DFT results

compound  symmetry  system  theory  remark  computed electronic band gap [eV]  experimental value
BaAl2C2  P-3m1  -  TASK  -  0.26  -
RbKS  Pnma  -  mBEEF  -  3.13  -
Au<sub>2</sub>Ba<sub>4</sub>AsP  No. 10  -  MS1  -  0.79  -
WZn<sub>2</sub>MgN<sub>4</sub>  No. 121  -  vdW-DF-cx  -  2.31  -
ordered Al<sub>1.5</sub>In<sub>0.5</sub>S<sub>3</sub>  No. 146  -  evGW@r²SCAN  -  3.58  -
Zn<sub>2</sub>Mg<sub>2</sub>Se<sub>3</sub>Te  No. 5  -  DFT-HSE06  -  2.73  -
rhombohedral CaHgI2  R-3m  -  DFT-r2SCAN  -  3.65  -
ordered CdS<sub>0.25</sub>Se<sub>0.75</sub>  No. 160  -  DFT (LDA)  -  0.45  -
N (nitrogen)  No. 15  -  HISS  -  10.75  N2 (Pa-3): optical gap = 8.5 eV (film, 6 K, VUV absorption)
GaNbO<sub>4</sub> (gallium niobate)  No. 216  -  WC  -  4.98  -
Bi<sub>2</sub>CaO<sub>6</sub>  No. 162  -  QSGW  -  3.62  -
CdGaZn<sub>2</sub>Li  No. 119  -  r²SCAN+SOC  -  0.00  -
ZnAg<sub>2</sub>SiTe<sub>4</sub>  No. 121  -  r²SCAN+D3(BJ)-ATM  -  0.52  -
SnK<sub>2</sub>Se<sub>3</sub>  No. 2  -1.5% biaxial strain in the (001) plane, other dimensions held  DFT (LDA)  -  1.54  -
Nb<sub>3</sub>BeTa<sub>2</sub>  No. 166  -  PBEsol+SOC  -  0.00  -
Zn6SSe2Te3  Pm  -  PBEsol0  -  2.48  -
SrCoIn2  Cmcm  -  DFT (LDA)  -  0.00  -
ordered Sn<sub>1.5</sub>Ge<sub>0.5</sub>C  No. 8  -  DFT-r2SCAN  -  0.00  -
LaCaNaF<sub>6</sub>  No. 143  -1% biaxial strain in the (0001) plane  DD-RSH-CAM  -  13.52  -
Ba4O3  P-43m  +3.6% biaxial strain in the (111) plane, other dimensions held  DFT-HSE06  -  0.35  -
CdBeSe<sub>2</sub>  No. 26  -  DFT-HSE06  -  2.50  -
ordered Si<sub>0.5</sub>Sn<sub>0.5</sub>  No. 166  -0.5% uniaxial strain along [0001]  DFT-PBEsol  -  0.00  -
AgTi  No. 51  -  HSE03  -  0.00  -
KO  C2/m  -  DFT-HSE06  -  3.66  -
Al<sub>2</sub>AgBaSi  No. 44  on the lattice of BaMgAl2Si  SCAN  -  0.00  -
RhZr  No. 63  -  DFT-r2SCAN  -  0.00  RhZr (phase not stated): band gap = 0 eV (a metal, no gap)
Al (aluminum)  No. 139  -  DFT-HSE06  -  0.00  Al (phase not stated): band gap = 0 eV (a metal, no gap)
TeSe<sub>2</sub>  No. 5  at 2 GPa  rev-vdW-DF2  doubtful: the gap is so narrow that the bands may be crossed or inverted  0.11  -
ordered Al<sub>0.5</sub>In<sub>0.5</sub>O  No. 107  -1% uniaxial strain along [110]  DFT-PBEsol  -  2.34  -
HgAg<sub>2</sub>SiSTe<sub>3</sub>  No. 8  -  DFT-HSE06  -  1.12  -
NbPdGa  I4mm  -  DFT-r2SCAN  -  0.00  -
MgZn2Se3  P31m  on the lattice of MgZn2S3  DFT-HSE06  -  3.36  -